First-principles data

| Crystal | Symmetry | Case | Theory | Remark | ω_max(Γ) [cm⁻¹] | lab value |
|---|---|---|---|---|---|---|
| Hf2V3Co | R-3m | +2% uniaxial strain along [11-20] | PBEsol | without LO-TO splitting | 329 | - |
| MgIn2SnAs4 | I-42m | +1.5% biaxial strain in the (001) plane | HSE06 | without LO-TO splitting | 278 | - |
| Cd4ZnS4Se | R3m, no. 160 | (0001) in-plane biaxial strain of +3.6%, no out-of-plane cell relaxation | r²SCAN | without LO-TO splitting | 299 | - |
| HfTa2Ru3 | P4/mmm, no. 123 | - | PBEsol | without LO-TO splitting | 175 | - |
| GeSiC | Imm2, no. 44 | uniaxially strained by -1.5% along [100] | PET-OMAD-S (machine-learned potential) | without LO-TO splitting | 711 | - |
| In2TeS | Pmn2_1, no. 31 | uniaxial [001] strain of +2%, laterally clamped | r²SCAN | without LO-TO splitting | 296 | - |
| SrHfO3 | Cmcm | -1.5% biaxial strain in the (001) plane | PBEsol | without LO-TO splitting | 733 | - |
| NbMnFe | Imma, no. 74 | - | PBEsol | without LO-TO splitting | 305 | - |
| sulphur | Cmcm, no. 63 | under 8 GPa | LDA | without LO-TO splitting | 677 | S (orthorhombic S8, Fddd) at ambient pressure: highest zone-centre phonon = 470 cm⁻¹ (powder, Raman) |
| CaMgAu2 | P4/mmm | +1.2% shear strain between [100] and [001] | PBEsol | without LO-TO splitting | 247 | - |
| ScNaSSe | R3m, no. 160 | - | GAM | without LO-TO splitting | 305 | - |
| HfTaGaC | P-3m1 | - | PBEsol | without LO-TO splitting | 663 | - |
| pyrochlore Sc2Si2O7 | Fd-3m | -3% biaxial strain in the (111) plane, other dimensions held | r²SCAN | without LO-TO splitting | 974 | - |
| InNbO4 | P2/c | - | SevenNet-0+D3(BJ) (machine-learned potential) | without LO-TO splitting | 775 | highest zone-centre phonon = 817 cm⁻¹ (powder, Raman spectroscopy) |
| IrIn6 | P4/mmm | -1% biaxial strain in the (001) plane | PBEsol | without LO-TO splitting | 163 | - |
| NiAu2Zn3 | P4/mmm | - | PBEsol | without LO-TO splitting | 217 | - |